We ran PBEsol on Ti3Co3Si2Ge (P-6) (-2% biaxial strain in the (0001) plane) and found that its density of states within about 0.2 eV of the Fermi level is 0.658 states/eV per atom, its energy relative to the unstrained cell is 10.08 meV/atom and its mean in-plane stress, positive in tension is -6.551 GPa.
When SbGaSe2Te (Pm) ([100] axis strained uniaxially by +4.5%) is calculated with PBE+D3(BJ), the volume is 25.9 Å³/atom.
When SnGaSr (P63/mmc) is calculated with r2SCAN (remark: without LO-TO splitting), the highest zone-center phonon frequency is 199 cm-1.
We ran PBE on Au7Ag (Fm-3m) and found that its density of states within about 0.2 eV of the Fermi level is 0.320 states/eV per atom, its shear modulus (Hill average) is 26.19 GPa, its Young's modulus (Hill average) is 73.77 GPa, its elastic constant C11 is 154.7 GPa, its elastic constant C12 is 123.6 GPa and its elastic constant C44 is 37.16 GPa.
When Co2Li9Ba (P6/mmm) is calculated with MACE-MPA-0 (machine-learned potential), the formation energy is 0.25 eV/atom.
We ran PBE on Ta2HfZnO8 (P2) and found that its volume is 11.9 Å³/atom.
Experimentally, unstrained NiMnO3 (R-3) has a saturation moment per atom of 0.088 μB (298 K, room temperature, not ground state). When ilmenite-type NiMnO3 ((11-20) plane strained biaxially by -2.4%) is calculated with PBEsol, the net magnetic moment is 0.20 μB/atom.
Measurements on unstrained Cs3Sb2Br9 (trigonal layered halide perovskite, P-3m1) find a highest zone-centre phonon of 210.9 cm⁻¹ (powder, Raman scattering). We ran PBE on trigonal caesium antimony bromide ([1-100] axis strained uniaxially by +2%) (remark: without LO-TO splitting) and found that its highest zone-center phonon frequency is 197 cm-1.
When α-Ti (P63/mmc) (+2.4% biaxial strain in the (0001) plane) is calculated with LDA (remark: without LO-TO splitting), the highest zone-center phonon frequency is 232 cm-1.
When sodium tantalum oxide (R3c) is calculated with MACE-MPA-0 (machine-learned potential), the elastic constant C44 is 59.08 GPa, the Poisson's ratio (Hill average) is 0.259, the longitudinal speed of sound in a polycrystal is 5.704 km/s, the transverse speed of sound in a polycrystal is 3.254 km/s and the elastic Debye temperature is 467.0 K.
When IrRuTa2O8 (Cmmm) is calculated with PBE, the volume is 11.5 Å³/atom.
We ran PBE on V2NbTaO10 (Amm2) ((001) plane strained biaxially by +2%) and found that its lattice constant a is 7.103 Å, its lattice constant b is 7.130 Å, its lattice constant c is 9.037 Å, its density is 3.887 g/cm³, its mean distance to the nearest neighbour is 1.779 Å and its shortest distance from O to its first shell of neighbours is 1.713 Å.